Pb2Sb2O7 (space group C2/m)
functional: Hartree-Fock
computed E_gap: 10.09 eV

yttrium aluminum oxide (YAl₃O₆) (space group R3, no. 146), +2.25% uniaxial strain along [0001]
functional: HISS
V/N: 9.6 Å³ per atom

In₄GaAsSb₄ (space group Imm2, no. 44)
functional: r²SCAN
lowest optical phonon frequency at Γ (imaginary shown as negative): 36.34 cm-1
lattice thermal conductivity at 300 K, averaged over x, y and z: 10.59 W/mK
lattice thermal conductivity (κxx + κyy + κzz)/3 at 300 K with one isotope per element: 10.64 W/mK

Rh-Cu compound RhCu (space group Pm3̄m, no. 221)
functional: MS-PBEl
electronic density of states near the Fermi level (within about 0.2 eV): 1.013 states/eV per atom
mean carrier speed at the Fermi energy: 3.817 10⁵ m/s
spin polarization ratio near the Fermi energy: -36.65 %
largest atomic spin magnetic moment: 0.846 μB

TiFe2Co2Au (space group Imm2), +2% biaxial strain in the (001) plane
functional: PBEsol+DMFT
max. long-lived d moment (PM state): 1.957 μB
max. d-shell μ_inst: 2.425 μB

In4P3Bi (space group Amm2), on the lattice of In4As3Bi
functional: r²SCAN
computed E_gap: 0.00 eV

CsSiO₆I (space group P312, no. 149)
functional: r²SCAN
ΔEf: -1.51 eV atom⁻¹

disilver oxide (Ag₂O) (space group Cmcm, no. 63)
functional: r²SCAN
V/N: 15.7 Å³ per atom
experimental value: Ag2O (Pn-3m): volume 17.50 Å³/atom (diffraction)

WPtRh (space group I4mm)
functional: optB86b-vdW
electronic density of states near the Fermi level (within about 0.2 eV): 0.749 states/eV per atom
mean carrier speed at the Fermi energy: 5.058 10⁵ m/s
isotropically averaged Drude plasma energy: 6.493 eV
unscreened plasma energy in the basal plane: 7.527 eV
bulk resistivity × MFP, directional mean: 6.954 10⁻¹⁶ Ω m²
basal-plane resistivity scaling figure of merit (ρ0λ): 5.314 10⁻¹⁶ Ω m²

Al₂B₂P₃Sb (space group R3m, no. 160)
functional: HSE
computed E_gap: 1.20 eV

In2Ga4NP4As (space group P1), -0.5% biaxial strain in the (100) plane
functional: PET-OMAD-S+D3(BJ) (machine-learned potential)
remark: without LO-TO splitting
highest optical phonon frequency at Γ: 551 cm-1

lithium copper scandium sulfide (LiCuSc₂S₄) (space group I4̄2m, no. 121)
functional: r²SCAN
lowest optical phonon frequency at Γ (imaginary shown as negative): 82.18 cm-1